DFT results

## Ta₅NbV₂C₈ (No. 10), +1% uniaxial strain along [100]
r2SCAN results
N(E) within ~0.4 eV of EF: 0.375 states/eV per atom
strain energy Es: 1.747 meV/atom
uniaxial normal stress (compression negative): 5.324 GPa

## CsO (No. 71), +3% uniaxial strain along [001], other dimensions held
GLLB-SC results
me*: 0.74 m₀

## PbTe (Cmcm)
MACE-MPA-0 (machine-learned potential) results
formation energy per atom: -0.4 eV per atom
observed: PbTe (NaCl type (B1), Fm-3m): formation enthalpy = -70.2 kJ/mol (298 K)

## ErGa₃ (No. 221)
r2SCAN results
N(E) within ~0.2 eV of EF: 1.992 states/eV per atom
average electron speed at the Fermi level: 1.709 10⁵ m/s
spin polarisation of the electronic states near the Fermi level: -81.67 %
largest on-site spin moment: 2.681 μ_B

## Ge₃Si₃N₈ (No. 146), +1.5% biaxial strain in the (0001) plane
PET-OMat-S (machine-learned potential) results
V/N: 11 Å3/atom

## W3N8 (Cmmm), +0.5% biaxial strain in the (100) plane
PBE results
N(E) within ~0.4 eV of EF: 0.789 states/eV per atom
strain energy Es: 0.860 meV/atom
average in-plane stress (σxx + σyy)/2 (tensile > 0): 2.337 GPa

## Cs₂SnGeI₆ (No. 83), -1% uniaxial strain along [001]
SevenNet-l3i5 (machine-learned potential) results
V/N: 46 Å3/atom

## MnTaSe₂Te₂ (No. 187)
rVV10 results
remark: not the ground state
crystallographic density Dx: 7.347 g/cm^3
mean nearest-neighbor separation: 2.669 angstrom
cell length a: 3.579 angstrom
unit-cell parameter c: 13.22 angstrom
average of the 6 shortest interatomic distances from the Mn site: 2.686 angstrom

## Sn₃SSe₂ (No. 164), at 1.5 GPa
vdW-DF-C09 results
V/N: 26 Å3/atom

## ZnSiO3 (C2/m)
PBE+D3(BJ) results
me*: 0.36 m₀

## zinc-blende AlAs (No. 216), -4.5% biaxial strain in the (110) plane, other dimensions held
PBEsol results
remark: without LO-TO splitting
top zone-centre optical mode: 393 cm⁻¹
observed: unstrained AlAs (zinc blende, F-43m): highest zone-centre phonon = 363 cm⁻¹ (Raman)

## Rh (No. 225)
PBEsol results
N(E) within ~0.2 eV of EF: 1.258 states/eV per atom
average electron speed at the Fermi level: 6.243 10⁵ m/s
GH: 178.2 GPa
VRH-averaged elastic modulus E: 445.5 GPa
c11: 474.8 GPa
c12: 208.7 GPa
observed: shear modulus = 153 GPa, Young's modulus = 379 GPa (293 K, low reliability), C11 = 412.6 GPa (single crystal, 300 K), C12 = 194 GPa (fcc, 300 K)